DFT results

According to PET-OMat-S (machine-learned potential), CInNbTi (#187) has a single-crystal elastic constant C44 of 89.64 GPa. According to LAK, cobalt sulfoantimonide (#198) has a theoretical largest energy gap near the Fermi level of 0.947 eV and a theoretical energy separation between the highest filled and lowest empty states of 0.947 eV. When CoSbS (Pbca) is measured, the optical gap is 0.62 eV (roughly, below 200 K, by extrapolating the optical absorption edge, on a single crystal). According to PBE+U, a CoF4Mg(010) slab (#65) (6.6 Å slab) has a CBM depth below vacuum of 3.49 eV. According to r2SCAN meta-GGA, CuCrTiS4 (Imma) has a net magnetization of 0.43 μB/atom. According to DFT (PBE), a sodium lanthanum disulfide(110) slab (#141) (4.1 Å slab) has an ionization energy of 4.72 eV. At the DFT (PBE) level, a thin film exposing the (001) face of nickel monosilicide (thickness ≈ 11 Å, Al substituted for the outermost Si) shows an avg. NN distance r_NN of 2.283 Å, an out-of-plane distance between the outermost atoms of 10.11 Å and a shortest interatomic distance between a substituted site and the remainder of the film of 2.336 Å. At the HSE06@PBE level, the (001) surface of CsI3 (Pnma) (5.0 Å film) shows a CBM depth below vacuum of 3.68 eV. According to BLYP, MgCuAl2 (Cmcm) has a theoretical energy gap of 0.00 eV. According to DFT (PBE), a wurtzite magnesium monoxide(10-10) slab (#186) (5.7 Å slab) (remark: doubtful: it includes the strain energy of another functional's geometry) has a surface energy σ of 1.39 J/m². Experiment gives MgO (phase not stated) a surface energy of 1.2 J/m² (single crystal, 77 K, approximate mean effective surface energy to initiate cleavage, pre-cracked and tested at -196 C, double-cantilever beam cleavage). According to r2SCAN+D3(BJ)-ATM, ordered Hf0.5Ti0.5GeSi (#22) has a DOS near E_F (about ±0.4 eV) of 0.310 states/eV per atom. At the DFT (PBEsol) level, a P dopant on an O site (site 1 of 3) in ordered Hf0.25Ti0.75O2 (#21) (1 in every 24 substituted) shows a unit-cell edge length a of 5.448 Å, a unit cell dimension b of 9.806 Å, a lattice parameter c of 5.481 Å, a mean distance between the dopant and its 3 nearest neighbours of 2.407 Å and a volume change per atom of 1.970 %. According to PBE+D3(BJ), a P dopant on a Se site in BiSb3SeTe5 (#160) (1 in every 4 substituted) has a unit-cell edge length a of 4.230 Å, a lattice parameter c of 59.34 Å, a mean distance between the dopant and its 3 nearest neighbours of 2.766 Å and a volume change per atom of -1.423 %. According to r2SCAN meta-GGA, AlN (F-43m) has a longitudinal sound speed in the polycrystalline material of 10.93 km s⁻¹, a polycrystalline transverse sound velocity of 6.386 km s⁻¹ and a Debye temperature derived from elastic moduli of 965.5 K. Measurements on AlN (P63mc) find a longitudinal speed of sound of 10500 m/s (ceramic). Measurements on AlN (wurtzite, P63mc) find a transverse speed of sound of 6333 m/s, or 6.333 km/s and a Debye temperature of 1150 K. According to PBE+D3(BJ), a sheet of Cu2WS4 (P-42m) (3 layers) has a theoretical energy gap of 1.44 eV. When bulk Cu2WS4 (I-42m) is measured, the band gap is 2.1 eV (powder, diffuse reflectance). According to DFT (PBE), GeHfO8SiSn (#3) has a formation energy from the elements of -2.23 eV atom⁻¹. According to DFT (PBE), the neutral Sn vacancy in Au4KSn2 (#140) (28-atom simulation cell) has a mean outward relaxation of the nearest neighbours around the defect of -0.049 Å and a maximum host-atom displacement of 0.256 Å.